Calculated properties

## H6 Na2 Pt1 in Fm-3m, #225
HSE06 results
calculated E_g (direct): 5.45 eV

## HgZn2Te2Se in Cmc21
r2SCAN+rVV10 results
calculated E_g (direct): 0.92 eV

## PbAl2O(BO3)2 in R32
HSE06 results
calculated E_g (direct): 6.12 eV

## Nd2MgZnAs2O2 in P-4m2
HSE06 results
remark: 4f levels left out
calculated E_g (direct): 1.78 eV

## Cu1 K1 Te2 Zn1 in I-4m2, #119
r2SCANh results
calculated E_g (direct): 1.94 eV
calculated energy gap including spin-orbit interaction: 1.68 eV
mass density: 5.14 g/cm3
decomposition energy (negative if stable): 22 meV/atom
expt.: Cu1 K1 Te2 Zn1 (tetragonal, I4/mmm): density 5.172 g/cm³ (X-ray density)

## Al1 H5 Sr1 in Pbcm, #57
HSE06 results
calculated E_g (direct): 4.37 eV

## Zr2MoO6 in C2/m
HSE06 results
calculated E_g (direct): 1.78 eV

## O3 Tl1 U1 in Pm-3m, #221
HSE06 results
calculated E_g (direct): 3.64 eV

## Al2 Ca1 S2 Se2 in Cccm, #66
HSE06 results
calculated E_g (direct): 4.44 eV
calculated energy gap including spin-orbit interaction: 4.29 eV

## Magnéli phase V4O7
HSE06 results
calculated E_g (direct): 2.16 eV
mass density: 4.74 g/cm3
decomposition energy (negative if stable): 3 meV/atom
expt.: band gap 0.15 eV

## Ba2GeS4 in Pnma
HSE06 results
calculated E_g (direct): 3.36 eV

## HfZrSeS5 in Pm
HSE06 results
calculated E_g (direct): 1.88 eV
calculated energy gap including spin-orbit interaction: 1.75 eV

## Al2 As3 Ga1 in Cc, #9
HSE06 results
calculated E_g (direct): 2.35 eV

## Na1 Rb1 S1 in P4/nmm, #129
HSE06 results
calculated E_g (direct): 3.45 eV
calculated energy gap including spin-orbit interaction: 3.34 eV

## Al4 C4 Si1 in Pnma, #62
HSE06 results
calculated E_g (direct): 2.07 eV
expt.: Al4 C4 Si1 (hexagonal wurtzite-type Al4 C4 Si1, P63mc): smallest direct gap 3.2 eV (phase modulated spectroscopic ellipsometry)

## Al1 F1 O1 in Pnma, #62
HSE06 results
calculated E_g (direct): 7.75 eV

## Al2 C1 S1 in I-42d, #122
HSE06 results
calculated E_g (direct): 2.52 eV

## Br1 Sb1 Te1 in Pnma, #62
HSE06 results
calculated E_g (direct): 1.60 eV
calculated energy gap including spin-orbit interaction: 1.21 eV

## pyrite-type NiS2
r²SCAN results
calculated E_g (direct): 0.82 eV

## O2 Rb1 Tl1 in R-3m, #166
HSE06 results
calculated E_g (direct): 2.17 eV

## Co1 H5 Mg2 in I4mm, #107
HSE06 results
calculated E_g (direct): 2.66 eV

## S2 Sn1 in Fd-3m, #227
HSE06 results
calculated E_g (direct): 2.27 eV
mass density: 4.29 g/cm3
decomposition energy (negative if stable): 10 meV/atom
expt.: S2 Sn1 (CdI2 type, P-3m1): smallest direct gap 2.88 eV (single crystal, forbidden direct transitions, optical absorption); S2 Sn1 (α): density 4.5 g/cm³

## dittmarite-type KMgPO4·H2O
HSE06 results
calculated E_g (direct): 7.11 eV

## Bi6 O8 S1 in R-3, #148
HSE06 results
calculated E_g (direct): 3.18 eV

## Ca2 Fe1 O6 Pd1 in P21/c, #14
HSE06 results
calculated E_g (direct): 0.48 eV

## Ca6 Mn1 N5 in P63/mcm, #193
HSE06 results
calculated E_g (direct): 2.37 eV

## In2 O4 Sr1 in Pnma, #62
r²SCAN results
calculated E_g (direct): 2.64 eV
expt.: band gap 3.6 eV (tunnel structure)

## Ga2 P1 Sb1 in I-42d, #122
HSE06 results
calculated E_g (direct): 1.71 eV

## SiSe in Pnma
HSE06 results
calculated E_g (direct): 1.19 eV

## Cl8 Li2 Mg3 in C2/m, #12
HSE06 results
calculated E_g (direct): 6.88 eV

## Mg1 N2 Sn1 in Pna21, #33
HSE06 results
calculated E_g (direct): 2.27 eV
calculated energy gap including spin-orbit interaction: 2.27 eV
expt.: Mg1 N2 Sn1 (alloy, Fm-3m): band gap 2.3 eV

## Li2SrP2 in I4/mmm
HSEsol results
calculated E_g (direct): 1.23 eV
calculated energy gap including spin-orbit interaction: 0.54 eV
mass density: 3.03 g/cm3
decomposition energy (negative if stable): -16 meV/atom